Simulation summary

According to PBEsol, CuRh2Zr in Fm-3m has a ΔHf of -0.5 eV per atom.

At the LDA level, Te4O4SeS3 in Cm shows a harmonic mean of the directional hole effective masses of 0.751 m_0.

According to HSE06, CuNa2SbS4 in I-42m (remark: without LO-TO splitting) has a maximum zone-center phonon frequency (no LO-TO splitting) of 368 cm-1.

According to r2SCAN+D3(BJ), C2HgN2 in I-42d (at 2 GPa) (remark: without LO-TO splitting) has a maximum zone-center phonon frequency (no LO-TO splitting) of 2276 cm-1. In the lab, C2HgN2 (I-42d) at ambient pressure shows a highest zone-centre phonon of 2194 cm⁻¹ (infrared spectroscopy).

At the MACE-MPA-0 (machine-learned potential) level, AgCu7 in Fm-3m shows an atomic volume of 13 Å³ per atom.

According to r2SCAN, Cu6Te3Se in R3 (remark: without LO-TO splitting) has a maximum zone-center phonon frequency (no LO-TO splitting) of 220 cm-1.

At the r2SCAN+D3(BJ) level, GaInS3 in Cmc2_1 ([100] axis strained uniaxially by -1%) shows a calculated minimum direct energy gap of 2.478 eV. Experiment gives unstrained GaInS3 (P61) a band gap of 2.73 eV (imaging spectroscopic ellipsometry).

At the r2SCAN level, Pt2B in P6_3/mmc (remark: without LO-TO splitting) shows a maximum zone-center phonon frequency (no LO-TO splitting) of 515 cm-1.

At the LDA level, ZnCa2Sr in P4/mmm (remark: without LO-TO splitting) shows a maximum zone-center phonon frequency (no LO-TO splitting) of 182 cm-1.

According to SevenNet-l3i5 (machine-learned potential), Tl2CaBr4 in C2/m has a lowest zone-center optical phonon frequency (negative if imaginary) of 20.68 cm-1.

According to PBEsol, Pb3Ge5 in Amm2 has a ΔHf of 0.3 eV per atom.

At the MACE-MPA-0 (machine-learned potential) level, ordered Si0.5Ge0.5 in P6_3mc shows an atomic volume of 22 Å³ per atom.

According to HSEsol, SnCdAs2 in P-4m2 has a calculated electronic band gap of 0.0 eV. In experiments on SnCdAs2 (chalcopyrite, I-42d), the band gap is 0.26 eV.

At the AM05 level, ZnMg5S2Te4 in P3m1 ((0001) in-plane biaxial strain of -1.2%) shows an atomic volume of 29 Å³ per atom.

According to r2SCAN+SOC, FeIr7 in Fm-3m (at 20 GPa) (remark: not the ground state) has a net spin moment of 0.5 μB/atom.

At the PBEsol level, CdGeN2 in I-42d ((001) in-plane biaxial strain of -0.8%) shows a total energy per atom referenced to zero strain of 0.934 meV per atom and an average in-plane stress (tensile positive) of -1.373 GPa.